According to PBEsol, Sc3CoIn2 (space group P4/mmm) (at 10 GPa) has a mean atomic volume of 17.6 Å3/atom.

At the PBEsol level, Rh₅CuAl₆ (space group Cmmm) shows a mean atomic volume of 13.1 Å3/atom.

At the LDA level, HfPt₂SSe₅ (space group P3m1) shows a mean atomic volume of 20.4 Å3/atom.

At the LAK level, CsCl-type HfRu (ε_[111] = -1.5%, uniaxial) shows a mean atomic volume of 17.3 Å3/atom. Measurements on unstrained HfRu (Pm-3m) find a volume of 16.90 Å³/atom (diffraction).